According to r2SCAN meta-GGA, cubic V6CoGe [Pm-3] has a volume of 13 Å³ per atom.

At the r2SCAN+U level, orthorhombic UW3O11 [Pmma] shows a volume of 14 Å³ per atom.

At the r2SCAN meta-GGA level, orthorhombic W3MnB4 [Pmm2] shows a volume of 10 Å³ per atom.

At the r2SCAN meta-GGA level, tetragonal Sc5BTe4 [I4/m] shows a volume of 24 Å³ per atom.

According to r2SCAN meta-GGA, tetragonal LiEu2 [I4/mmm] has a volume of 36 Å³ per atom.

At the r2SCAN meta-GGA level, MoCrGaC [P63mc] shows a volume of 13 Å³ per atom.

According to r2SCAN+rVV10, orthorhombic BaCaZnBi2 [Cmc21] has a volume of 33 Å³ per atom.

According to r2SCAN meta-GGA, cubic Cs2KInH6 [Fm-3m] has a volume of 19 Å³ per atom.

According to r2SCAN+rVV10, monoclinic CuAl2Te3I [Cm] has a volume of 31 Å³ per atom.

At the r2SCAN+rVV10 level, monoclinic Na2TmSbSe4 [P2/m] shows a volume of 25 Å³ per atom.

According to r2SCAN meta-GGA, tetragonal Ba4SrSn5O15 [P4/mmm] has a volume of 14 Å³ per atom.

At the r2SCAN meta-GGA level, Ni7GaSi2 [I4/mmm] shows a volume of 12 Å³ per atom.

At the r2SCAN+U level, trigonal Ba3Ti2VO8 [P-3m1] shows a volume of 16 Å³ per atom.

At the r2SCAN+rVV10 level, monoclinic LiSrBrCl2 [P21/m] shows a volume of 28 Å³ per atom.

At the r2SCAN meta-GGA level, Hf6CoTe2 [P-62m] shows a volume of 20 Å³ per atom.

At the r2SCAN meta-GGA level, orthorhombic Rb2WF8 [Imm2] shows a volume of 16 Å³ per atom.

According to r2SCAN meta-GGA, ScCoAl4 [Cmcm] has a volume of 16 Å³ per atom.

Experimentally, C7H6Cl4N2O2 (Cc) has a volume of 13.28 Å³/atom (295 K, diffraction). According to r2SCAN+rVV10, monoclinic C7H6Cl4N2O2 [Cc] has a volume of 13 Å³ per atom.

According to r2SCAN meta-GGA, cubic Mn6AlGe [Pm-3] has a volume of 14 Å³ per atom.

At the r2SCAN meta-GGA level, rhombohedral Ba2SrPd9 [R-3m] shows a volume of 20 Å³ per atom.

According to r2SCAN meta-GGA, TiNb2Pt [Ama2] has a volume of 17 Å³ per atom.

At the r2SCAN meta-GGA level, monoclinic SrAl2As2 [P2/m] shows a volume of 25 Å³ per atom.

According to r2SCAN meta-GGA, monoclinic Ca2GaSi [P21/m] has a volume of 25 Å³ per atom.

At the r2SCAN meta-GGA level, Sr4Pd4O11 [Pm] shows a volume of 13 Å³ per atom.

At the r2SCAN meta-GGA level, tetragonal ScRu4ZnGa2 [P4/mmm] shows a volume of 14 Å³ per atom.

At the r2SCAN meta-GGA level, tetragonal Zr3NbCu2 [P4/mmm] shows a volume of 18 Å³ per atom.

According to r2SCAN+rVV10, monoclinic Cs2YPuS4 [P2/m] has a volume of 29 Å³ per atom.

At the r2SCAN+U level, monoclinic CoPO4 (cobalt(III) phosphate) [Pc] shows a volume of 14 Å³ per atom.

According to r2SCAN+rVV10, rhombohedral Tl2Cu3(AsF6)F6 [R-3m] has a volume of 16 Å³ per atom.

At the r2SCAN+rVV10 level, monoclinic RbScSnTe3 [P21/m] shows a volume of 36 Å³ per atom.

According to r2SCAN meta-GGA, tetragonal Zn2InGa2 [I4/mmm] has a volume of 18 Å³ per atom.

At the r2SCAN+rVV10 level, orthorhombic Fr2Pa2S5 [Cmce] shows a volume of 28 Å³ per atom.